Simulation summary

When CsPdPtS$_3$ (C2/m, no. 12) is calculated with r²SCAN+rVV10, the computed minimum direct band gap is 1.62 eV.
We ran r²SCAN+U on TlNiF$_7$ (P2$_1$, no. 4) and found that its computed minimum direct band gap is 1.59 eV.
When RbSiHSe (P2$_1$/m, no. 11) is calculated with HSE, the computed minimum direct band gap is 1.48 eV.
We ran HSE on Ge$_3$SiO$_8$ (C2/m, no. 12) and found that its computed minimum direct band gap is 4.44 eV.
When CaSc$_2$Se$_4$ (Pnma, no. 62) is calculated with HSE, the computed minimum direct band gap is 1.75 eV.
When Tl$_2$Cu$_2$SiSe$_4$ (Ibam, no. 72) is calculated with HSE, the computed minimum direct band gap is 1.64 eV.
We ran HSE on Rb3GaTe3 (C2/m) and found that its computed minimum direct band gap is 2.57 eV.
When inverse perovskite Ca$_3$PbO is calculated with r²SCAN, the computed minimum direct band gap is 0.19 eV and the computed E$_g$^SOC is 0.00 eV.
When Rb2Ca2Mg3(CO3)6 (R-3) is calculated with HSE06+D3, the computed minimum direct band gap is 6.31 eV, the density is 3.22 g/cm³ and the formation energy with respect to competing phases is 36 meV per atom.
We ran HSE on SrSn$_3$S$_4$ (Cm, no. 8) and found that its computed minimum direct band gap is 1.79 eV.
When Ta$_3$O$_4$F$_7$ (C2/m, no. 12) is calculated with HSE, the computed minimum direct band gap is 6.09 eV.
We ran HSE on CaB$_2$C$_2$ (I4/mcm, no. 140) and found that its computed minimum direct band gap is 1.68 eV.
When BeAu$_2$I$_4$ (I4$_1$/a, no. 88) is calculated with HSE, the computed minimum direct band gap is 2.78 eV.
When Pb$_2$I$_3$Br (R3m, no. 160) is calculated with HSE, the computed minimum direct band gap is 3.22 eV.
When BiBO3 (Pna21) is calculated with HSE, the computed minimum direct band gap is 4.90 eV.
We ran r²SCAN on monoclinic Ba$_2$BiSbO$_6$ and found that its computed minimum direct band gap is 3.30 eV.
We ran HSE on half-Heusler HfIrSb and found that its computed minimum direct band gap is 1.74 eV.
We ran HSE on double perovskite Cs2NaScCl6 (Fm-3m) and found that its computed minimum direct band gap is 5.54 eV.
We ran r²SCAN on SrCa$_4$O$_5$ (I4/m, no. 87) and found that its computed minimum direct band gap is 4.11 eV.
When InAlO$_3$ (R3m, no. 160) is calculated with r²SCAN, the computed minimum direct band gap is 3.15 eV.
When LiBeAs (P4/nmm, no. 129) is calculated with HSE, the computed minimum direct band gap is 1.92 eV.
When Ce$_2$ThO$_6$ (I4/mmm, no. 139) is calculated with HSE, the computed minimum direct band gap is 3.49 eV.
We ran HSE on SrPdO$_2$ (P4/mmm, no. 123) and found that its computed minimum direct band gap is 1.74 eV.
When Ca$_3$Bi$_2$Cl$_{12}$ (P312, no. 149) is calculated with HSE, the computed minimum direct band gap is 4.88 eV.
When H-lanthanum borate (P2$_1$/m, no. 11) is calculated with HSE, the computed minimum direct band gap is 6.55 eV.
We ran HSE on LiCuIn2Se4 (I-4) and found that its computed minimum direct band gap is 1.57 eV. Measurements on LiCuIn2Se4 (alloy, I-42d) find a band gap of 1.5 eV.
We ran r²SCAN on Pb$_8$Zn$_3$F$_{22}$ (Pc, no. 7) and found that its computed minimum direct band gap is 4.66 eV.
We ran HSE on zinc orthoborate (Pnnm, no. 58) and found that its computed minimum direct band gap is 4.75 eV.
We ran r²SCAN on sodium hexafluoroniobate (R$\bar{3}$, no. 148) and found that its computed minimum direct band gap is 6.20 eV.
When Al$_2$TeO$_6$ (Fddd, no. 70) is calculated with HSE, the computed minimum direct band gap is 4.65 eV.
We ran HSE on alpha-germanium selenide and found that its computed minimum direct band gap is 1.40 eV. In the lab, it shows a smallest direct gap of 1.15 eV (single crystal, room-temperature absorption).
When BaPb(BO$_3$)$_2$ (R$\bar{3}$, no. 148) is calculated with HSE, the computed minimum direct band gap is 4.17 eV.